Calculated properties

orthorhombic CuCo₅ (space group Cmmm, #65), biaxially strained by +0.75% in the (100) plane
functional: r²SCAN
net magnetic moment: 1.5 μB/atom

cubic C₄H₁₂Br₄FeAs (space group F-43m, #216), sheared by +4.5% between the [001] and [110] axes
functional: r²SCAN+rVV10
net magnetic moment: 0.2 μB/atom

trigonal Mn₂Co₃Sn (space group P-3m1, #164)
functional: WC
net magnetic moment: 1.5 μB/atom

tetragonal CrHfF₆ (space group I4/mmm, #139), at 3 GPa
functional: HSE06
net magnetic moment: 0.5 μB/atom

rhombohedral PbRhF₆ (space group R-3m, #166)
functional: BEEF-vdW
net magnetic moment: 0.1 μB/atom

A-gadolinia, biaxially strained by +1.6% in the (11-20) plane
functional: PBE0
net magnetic moment: 2.8 μB/atom

FeAl (space group Pm-3m), -0.8% biaxial strain in the (111) plane
functional: r²SCAN
remark: doubtful: the cell's symmetry or starting geometry may have kept it from a lower structure
net magnetic moment: 1.0 μB/atom

hexagonal VZnGa (space group P6₃/mmc, #194)
functional: PBEsol
net magnetic moment: 0.3 μB/atom

monoclinic SnCu₃O₄ (space group Pc, #7)
functional: optPBE-vdW
net magnetic moment: 0.1 μB/atom

tetragonal CaMo₂O₄ (space group I4₁/amd, #141)
functional: r²SCAN0
net magnetic moment: 0.0 μB/atom

tetragonal CrAu₂ (space group I4/mmm, #139), under uniaxial strain of +1.2% in the [001] direction
functional: LDA (VWN)
net magnetic moment: 0.0 μB/atom

rhombohedral CdCr₂VO₆ (space group R3, #146), uniaxial ε_[11-20] = +3%, ε_⊥ = 0
functional: PBEsol
net magnetic moment: 0.7 μB/atom

tetragonal Ta₁₂FeOs₃ (space group I4/mmm, #139)
functional: r²SCAN
net magnetic moment: 0.1 μB/atom

rhombohedral Co₂NiPt₂ (space group R3m, #160), same cell size and shape as Co₂NiAl₂
functional: LDA
net magnetic moment: 0.9 μB/atom

Ba2CaRuSe6 (space group I4/m)
functional: PBEsol
net magnetic moment: 0.0 μB/atom

tetragonal Dy₂CuGa (space group P4/mmm, #123), under uniaxial strain of -2.25% in the [001] direction
functional: PBEsol+SOC
remark: not the ground state
net magnetic moment: 2.3 μB/atom

inverse Heusler Fe₂CoGe, biaxially strained by -2% in the (110) plane
functional: r²SCAN+SOC
net magnetic moment: 1.4 μB/atom
measured: unstrained Fe2CoGe (F-43m): saturation moment per atom 1.35 μB (polycrystal, 5 K, SQUID magnetometry at 5 T)

orthorhombic MoRuCoAl (space group Pmmm, #47)
functional: PBEsol+SOC
net magnetic moment: 0.4 μB/atom

tetragonal Ba₂CoOsO₆ (space group I4/mmm, #139), same cell size and shape as Sr₂CoOsO₆
functional: AM05
net magnetic moment: 0.4 μB/atom

PrRhSi (space group P4/nmm), on the lattice of PrCoSi
functional: PBEsol
net magnetic moment: 0.8 μB/atom

rhombohedral InNiF₆ (space group R-3, #148), alternating spin-up and spin-down (10-11) planes
functional: PBEsol
net magnetic moment: 0.0 μB/atom

tetragonal Fe₄CoNi₁₅ (space group P4/mmm, #123), under uniaxial strain of -2% in the [110] direction
functional: HISS
net magnetic moment: 1.4 μB/atom

TaNbRuCo3 (space group R3m)
functional: TPSS
net magnetic moment: 0.5 μB/atom

Co7Au2 (space group P-31m), on the lattice of Pd7Au2
functional: PBEsol
net magnetic moment: 1.4 μB/atom

rhombohedral CaNi₃SiGe₃O₁₂ (space group R-3, #148)
functional: PBEsol
remark: doubtful: the cell isn't fully relaxed
net magnetic moment: 0.0 μB/atom

monoclinic VPt₂S₃Se₃ (space group Cm, #8), same cell size and shape as SnPt₂S₃Se₃
functional: rev-vdW-DF2
net magnetic moment: 0.1 μB/atom

Mn6FeCo5 (space group Immm)
functional: TASK
net magnetic moment: 2.6 μB/atom

cubic cesium hexabromouranate(IV) (space group Fm-3m, #225)
functional: PBEsol
net magnetic moment: 0.2 μB/atom

orthorhombic Co₄SiGe (space group Pmn2₁, #31)
functional: r²SCAN
net magnetic moment: 0.5 μB/atom

tetragonal CrGa (space group I-4m2, #119)
functional: PBEsol
net magnetic moment: 0.0 μB/atom

Mn2Ni4PtPd (space group Pmmm), +2.25% biaxial strain in the (001) plane
functional: HISS
net magnetic moment: 1.6 μB/atom

monoclinic HfVSe₃Te (space group Pm, #6), alternating spin-up and spin-down (001) planes
functional: r²SCAN+D3(BJ)
net magnetic moment: 0.0 μB/atom